| crystal | space group | case | theory | remark | result | measured |
|---|---|---|---|---|---|---|
| ordered GeAs$_{0.5}$P$_{0.5}$ | Cm | - | PBE+D3(BJ) | - | V/N 21.3 Å³/atom | - |
| 3R-molybdenum(IV) sulfide | - | nanosheet, 1 layer | GGA-PBEsol | - | calculated direct gap E$_g$,dir 1.645 eV | - |
| Sb$_2$SeTe$_2$ | R3m | nanosheet, 2 layers | PBE+D3(BJ) | doubtful | ionisation energy 5.26 eV | - |
| ZrGeSi | F222 | - | LDA | - | V/N 16.6 Å³/atom | - |
| Te$_2$Se | C2 | - | PBEsol+D3(BJ) | doubtful: it relaxed to a cell whose proportions differ from the given one's by over 8% | V/N 27.0 Å³/atom | - |
| Sc5InN6 | C2/m | (100) surface, 14.3 Å film | HSE03 | - | CBM depth below vacuum 2.78 eV | - |
| Hf$_3$SSe$_5$ | Cm | nanosheet, 2 layers | HSE06@PBE | - | CBM depth below vacuum 4.71 eV | - |
| MgZnO2 | R-3m | under +2.4% of biaxial strain in the (0001) plane ({111} on the underlying cubic axes) | GGA-PBEsol | - | a 3.079 angstrom; c-axis length 14.40 angstrom | - |
| (11$\bar{2}$0)-oriented Al$_2$CTe surface | R3m | 9.1 Å film | GGA-PBEsol | - | CBM depth below vacuum 4.03 eV | - |
| (010)-oriented ordered AlP$_{0.5}$Sb$_{0.5}$ surface | Cm | 4.1 Å film | LDA | - | ionisation energy 5.51 eV | - |
| B1 titanium monocarbide | - | substitutional molybdenum on the titanium site, 1 in 16 | GGA-PBEsol | - | substitution energy E$_{sub}$ 1.13 eV | - |
| (010)-oriented Ba₆SiGeI₄ surface | Fdd2 | 3.6 Å thick film | PW91 | - | CBM depth below vacuum 1.00 eV | - |
| (010)-oriented VCoCu surface | Imm2 | 10.5 Å film | GGA-PBEsol | - | density of states at the Fermi level 1.130 states/eV per atom | - |
| Be4Te3Se | P-43m | - | PBE+D3(BJ)+SOC | - | alloy formation enthalpy from the F$\bar{4}$3m parent compounds BeTe and BeSe 25.53 meV per atom | - |
| (11$\bar{2}$0)-oriented silver bismuth disulfide surface | R$\bar{3}$m | 4.0 Å film | GGA-PBE | - | mean nearest-neighbor separation 2.441 angstrom; slab thickness between the outermost nuclei 2.056 angstrom; minimum distance between any two atoms 2.404 angstrom | - |
| spinel manganese orthotitanate | Fd$\bar{3}$m | - | SevenNet-0 (machine-learned potential) | not the ground state | V/N 12.0 Å³/atom | volume 11.67 Å³/atom (diffraction) |